Simulation summary

Formula; Space group; Method; Volume per atom [Å³/atom]; measured
Ga2Se2Te; Immm; DFT-LDA; 23.3; Ga2Se2Te (I41md): volume = 28.26 Å³/atom (diffraction)